{"formula": "GaCr3", "sg": "Pm-3n, No. 223", "xc": "PBEsol", "ΔHf [eV atom⁻¹]": -0.08, "experimental value": "formation enthalpy = -47.1 kJ/mol (give or take 0.019, by high-temperature direct synthesis calorimetry)"}
{"formula": "Mg3B6C8", "sg": "P2_1/c, No. 14", "xc": "r2SCAN", "ΔHf [eV atom⁻¹]": -0.17}
{"formula": "Mg3Ga2N4", "sg": "P42/n", "xc": "r2SCAN", "ΔHf [eV atom⁻¹]": -0.73}
{"formula": "Rh2OS2", "sg": "R3m, No. 160", "xc": "r2SCAN+rVV10", "ΔHf [eV atom⁻¹]": -0.52}
{"formula": "InCu5Se4", "sg": "P2_1, No. 4", "xc": "r2SCAN+rVV10", "ΔHf [eV atom⁻¹]": -0.22}
{"formula": "OsCaNaSiO6", "sg": "P2_1, No. 4", "xc": "HSE06", "ΔHf [eV atom⁻¹]": -2.05}
{"formula": "InB", "sg": "C2/m, No. 12", "xc": "r2SCAN", "ΔHf [eV atom⁻¹]": 0.05}
{"formula": "Ga5ScAs", "sg": "P2/m, No. 10", "xc": "r2SCAN", "ΔHf [eV atom⁻¹]": -0.38}
{"formula": "Al5Fe2", "sg": "P4/mmm, No. 123", "xc": "r2SCAN", "ΔHf [eV atom⁻¹]": -0.12, "experimental value": "Al5Fe2 (Cmcm): formation enthalpy = -0.263 eV/atom (298 K, reaction of elemental powders, possibly incomplete, DSC reaction synthesis)"}
{"formula": "Sn3AlSb3", "sg": "R3m, No. 160", "xc": "r2SCAN+rVV10", "ΔHf [eV atom⁻¹]": 0.03}
{"formula": "Ti2ScSe6", "sg": "C2/m, No. 12", "xc": "r2SCAN+rVV10", "ΔHf [eV atom⁻¹]": -1.36}
{"formula": "Ta7Si", "sg": "Cmcm, No. 63", "xc": "r2SCAN", "ΔHf [eV atom⁻¹]": -0.18}
{"formula": "K4BN2Cl", "sg": "P2_1/m, No. 11", "xc": "r2SCAN", "ΔHf [eV atom⁻¹]": -0.93}
{"formula": "Al2GaBN4", "sg": "P2_1, No. 4", "xc": "r2SCAN", "ΔHf [eV atom⁻¹]": -1.28}
{"formula": "Be2B2O5", "sg": "Cmc2_1, No. 36", "xc": "r2SCAN", "ΔHf [eV atom⁻¹]": -2.68}
{"formula": "FeTlO2", "sg": "P-62c, No. 190", "xc": "r2SCAN", "ΔHf [eV atom⁻¹]": -1.27}
{"formula": "InScSr3Sb4", "sg": "Pmn2_1, No. 31", "xc": "r2SCAN", "ΔHf [eV atom⁻¹]": -1.04}
{"formula": "Au2IrWSe6", "sg": "P21/m", "xc": "r2SCAN+rVV10", "ΔHf [eV atom⁻¹]": -0.27}
{"formula": "Zn3Mn2V5", "sg": "Pmma, No. 51", "xc": "r2SCAN", "ΔHf [eV atom⁻¹]": -0.11}
{"formula": "TiRaF6", "sg": "F-43m, No. 216", "xc": "PBEsol", "ΔHf [eV atom⁻¹]": -3.60}
{"formula": "Ga5Cu3Ba", "sg": "P6/mmm, No. 191", "xc": "r2SCAN", "ΔHf [eV atom⁻¹]": -0.25}
{"formula": "Os2Sb", "sg": "P2_1/m, No. 11", "case": "spin polarization neglected", "xc": "r2SCAN", "ΔHf [eV atom⁻¹]": 0.29}
{"formula": "SnNi3Te4", "sg": "P-3m1, No. 164", "xc": "r2SCAN+rVV10", "ΔHf [eV atom⁻¹]": -0.26}
{"formula": "Co2NiCu3As3", "sg": "C2/m", "xc": "r2SCAN+rVV10", "ΔHf [eV atom⁻¹]": -0.13}